Simulation summary

[PBE] wurtzite BN (remark: doubtful: it includes the strain energy of another functional's geometry): total-energy difference E − E_Fmm2 = 68.39 meV per atom
[PW91] InGaS2, sheet: computed smallest direct gap = 2.186 eV
[MACE-MPA-0+D3(BJ) (machine-learned potential)] ZnS (P3m1): formation enthalpy = -0.87 eV per atom; vs expt.: ZnS (phase not stated): formation enthalpy = -205.98 kJ/mol (298.15 K)
[WC] hcp Pt (P63/mmc): electronic density of states near the Fermi level (within about 0.2 eV) = 1.855 states/eV per atom, avg. Fermi velocity vF = 3.821 10⁵ m/s
[MACE-MPA-0 (machine-learned potential)] Na₂LaNdO₄ (I4̄m2): formation enthalpy = -2.81 eV per atom
[rev-vdW-DF2] ordered Sn₀.₅Si₁.₅GeC (Pm), at 5 GPa: electronic density of states near the Fermi level (within about 0.2 eV) = 0.238 states/eV per atom
[PBE] ErFe₂SiC (Cmcm): unit cell dimension a = 3.717 Å, unit-cell edge length b = 10.40 Å, lattice constant c = 6.693 Å
[PBEsol] NaCl-type SnS: Voigt–Reuss–Hill shear modulus = 33.76 GPa, Hill-averaged Young's modulus = 85.46 GPa, second-order elastic constant C11 = 155.2 GPa, second-order elastic constant C12 = 13.67 GPa, second-order elastic constant C44 = 19.53 GPa, Poisson's ratio (Voigt–Reuss–Hill average) = 0.266; vs expt.: SnS (Pnma): shear modulus = 23.11 GPa (polycrystal, 97% dense, ultrasonic speeds), Young's modulus = 39.6 GPa (ultrasonic pulse echo), Poisson's ratio = 0.37 (ultrasonic pulse echo)
[PBEsol] ordered Cs₀.₅K₀.₅GeCl₃ (P4/mmm): reciprocal of the direction-averaged inverse hole effective mass = 0.055 m_e
[PBE] TiNiGe₂Si₂ (C2): electronic density of states near the Fermi level (within about 0.2 eV) = 0.568 states/eV per atom
[PET-OMat-S (machine-learned potential)] Mg₃Li₂Au (P3̄m1), -1.5% biaxial strain in the (10-10) plane: E_strain = 2.259 meV per atom, mean in-plane stress (negative in compression) = -1.339 GPa
[GW (G0W0@PBE)] ordered InP₀.₅As₀.₅ (P4̄m2): computed smallest direct gap = 0.584 eV
[PBE] ZnCl₂, 2D sheet: E_vac − E_CBM = 3.42 eV
[PBE+D3(BJ)] HfSnS₂Se₂ (P3m1), -2.4% biaxial strain in the (0001) plane: strain perpendicular to the (0001) plane = 1.316 %
[PBE] Sm₃Co₂B₆ (P6₃/m): mean atomic volume = 14.5 Å3/atom
[PET-OMat-S (machine-learned potential)] orthorhombic MgSiN₂ (Pna2₁), -1.2% biaxial strain in the (010) plane: mean atomic volume = 10.7 Å3/atom